| Formula | Symmetry | Case | measured | Method | Volume [Å³ per atom] |
|---|---|---|---|---|---|
| PtLi₂ | P6/mmm | - | volume 13.52 Å³/atom (diffraction) | r2SCAN | 13.5 |
| antimony sulfoiodide | Pnma | started as Pnma | volume 29.49 Å³/atom (diffraction) | PBE+D3(BJ) | 28.8 |